Formula & Symmetry & Method & Formation energy [eV per atom] & expt. \\
\hline
cubic Pa$_4$OsTe$_3$ & Im$\bar{3}$m & r²SCAN & -0.35 & - \\
Pb2HfO4 & Aea2 & r2SCAN+rVV10 & -2.29 & - \\
tetragonal ErMoO$_4$ & P4/nmm & r²SCAN & -2.80 & - \\
LaNi4Pt6Sr & P6/mmm, No. 191 & r²SCAN & -0.61 & - \\
rhombohedral NaBiPoI$_2$ & R3m & optB86b-vdW & -0.68 & - \\
orthorhombic MgPdAl$_2$ & Cmcm & r²SCAN & -0.54 & - \\
MnFe3Se4 & I-42m & r2SCAN+rVV10 & -0.41 & - \\
rhombohedral Al$_8$C$_3$N$_4$ & R$\bar{3}$m & r²SCAN & -0.86 & - \\
monoclinic copper diiodide & C2/m & r2SCAN+D4 & -0.06 & - \\
orthorhombic trivanadium pentoxide & Cmc2$_1$ & r2SCAN+U & -2.50 & V3O5 (P2/c): formation enthalpy -1979 kJ/mol (powder, 298.15 K, combustion calorimetry) \\
monoclinic RbNi$_4$O$_8$ & C2/m & r2SCAN+rVV10 & -1.15 & - \\
Li3GdSb2 & P-3m1 & r²SCAN & -0.96 & - \\
Y2CuTe3Cl & P3m1 & r2SCAN+rVV10 & -1.44 & - \\
triclinic (H$_3$O)Cs$_2$(HSO$_4$)(SO$_4$)·H$_2$O & P1 & r²SCAN & -1.47 & - \\
LiScS2 & Pmmn & r2SCANh & -2.04 & - \\
orthorhombic CsBr$_2$F & Cmcm & r2SCAN+rVV10 & -1.48 & - \\